DFT results

At the SCAN0 level, Mg2Cd3S5 in #166 (+2% isotropic strain within the (10-10) plane) shows a theoretical band gap of 2.86 eV.

Experiment gives SeO3 (P-421c) a volume of 15.32 Å³/atom (diffraction). According to optPBE-vdW, SeO3 in P21/c has a volume of 15.4 Å^3/atom.

According to PET-OMat-S (machine-learned potential), MgTl2SiSe4 in #121 has an enthalpy of formation of -0.67 eV atom⁻¹.

At the WC level, chromium diphosphide in #187 (remark: without LO-TO splitting) shows an ω_max(Γ) of 535 cm^-1.

According to PBEsol, Sn2GePb5 in #6 (+3% isotropic strain within the (001) plane) has a wavenumber of the lowest-lying optical phonon at the Brillouin zone centre (negative if imaginary) of 13.44 cm^-1.

At the mBEEF level, CuMn2SnO6 in #146 shows a magnetization M of 0.76 μB per atom.

At the AM05 level, Li2GeN2 in #139 shows a wavenumber of the lowest-lying optical phonon at the Brillouin zone centre (negative if imaginary) of 164.5 cm^-1.

At the LDA level, MgNbVO2F8 in #8 shows a volume of 13.9 Å^3/atom.

At the PET-OMAD-S (machine-learned potential) level, LiY4Zn2Al in R-3m shows a volume of 22.6 Å^3/atom.

According to AM05, orthorhombic chromium monoboride (under +2.25% shear between [001] and [010]) has a density of states within about 0.2 eV of the Fermi energy of 0.670 states/eV per atom, an avg. Fermi velocity v_F of 3.386 10⁵ m/s, a ΔE vs. the undeformed cell of 3.027 meV/atom and a shearing stress of 5.327 GPa.

According to rVV10, TiSnSe4 in #12 (+2.4% (100) biaxial strain, out-of-plane dimension fixed) has a density of states within about 0.2 eV of the Fermi energy of 0.420 states/eV per atom, a ΔE vs. the undeformed cell of 9.677 meV/atom and an average of the two in-plane principal stresses (tension taken as positive) of 2.451 GPa.

At the LDA level, TaN2F4 in #2 (under uniaxial strain of +3% in the [001] direction) shows a density of states within about 0.2 eV of the Fermi energy of 0.668 states/eV per atom.

Measurements on Pt (Fm-3m) find a volume of 15.08 Å³/atom (diffraction). At the GFN1-xTB (tight binding) level, body-centered cubic platinum shows a volume of 17.2 Å^3/atom.

When unstrained Ti2AlN (MAX phase, P63/mmc) is measured, the band gap is 0 eV (a metal, no gap). At the HSE06 level, Ti2AlN in #194 (under uniaxial strain of -2% in the [1-100] direction) shows a theoretical band gap of 0.00 eV.

At the WC level, Re2CoSn3 in #65 shows a theoretical band gap of 0.00 eV.

According to PBEsol, Lu2GeMoO8 in #82 has a volume of 11.3 Å^3/atom.

According to MACE-MPA-0+D3(BJ) (machine-learned potential), SnAs in C2/m has a volume of 27.8 Å^3/atom.

At the r2SCAN level, Ir2AuZn4 in Cmmm shows a λ_ep of 0.172 and an electron mean free path at 300 K of 21.95 nm.

At the r2SCAN level, Mg2AgAlSe4 in #121 (+2.4% (001) biaxial strain, out-of-plane dimension fixed) (remark: without LO-TO splitting) shows an ω_max(Γ) of 336 cm^-1.

At the MACE-MPA-0 (machine-learned potential) level, CsRbThSnS4 in #10 shows an enthalpy of formation of -1.37 eV atom⁻¹.

According to r2SCAN, zinc-blende indium monophosphide in #216 (under +2.4% shear between [110] and [001]) has a wavenumber of the lowest-lying optical phonon at the Brillouin zone centre (negative if imaginary) of 293.4 cm^-1.

According to r2SCAN, Na2AgAuTe2 in #187 has an a of 4.702 angstrom, a c of 8.335 angstrom, a ρ of 6.307 g cm⁻³ and an average nearest-neighbor distance ⟨d_NN⟩ of 2.949 angstrom.

At the r2SCAN level, Nb2Au in #2 shows a density of states within about 0.4 eV of the Fermi energy of 0.853 states/eV per atom and a largest normal-mode wavenumber at the simulation cell's Brillouin-zone center of 222.3 cm^-1.

According to r2SCAN, Y3SbTe2 in #164 has an enthalpy of formation of -1.53 eV atom⁻¹.

At the BLYP level, Sr2ZnIn3 in #8 (remark: doubtful: it includes the strain energy of another functional's geometry) shows an enthalpy of formation of -0.43 eV atom⁻¹.

According to PBEsol, ScPd5Si in #123 (remark: without LO-TO splitting) has an ω_max(Γ) of 357 cm^-1.

According to HSE06, Cd5SnS5Te in #156 has an arithmetic mean of the Voigt and Reuss shear moduli of 8.73 GPa, an E_VRH of 25.13 GPa, a C11 of 91.20 GPa, a C12 of 62.65 GPa, a C13 of 45.25 GPa and a C33 of 129.2 GPa.

According to PET-OMAD-S (machine-learned potential), Ba2Cu3AgO4 in #12 (under uniaxial strain of +2% in the [010] direction) has a volume of 16.8 Å^3/atom.

According to PBEsol, Mg4ZnSe2Te3 in #160 has a volume of 29.4 Å^3/atom.

At the HSE06 level, TaTiSb in #129 shows a density of states within about 0.2 eV of the Fermi energy of 0.533 states/eV per atom.

According to PBEsol+D3(BJ), Mg4Se3S in #221 (remark: doubtful: it includes the strain energy of another functional's geometry) has a mixing energy relative to MgS and MgSe in the Fm-3m structure of 15.87 meV/atom.

According to HSE06, SrNiZn2 in #160 has a wavenumber of the lowest-lying optical phonon at the Brillouin zone centre (negative if imaginary) of 64.41 cm^-1.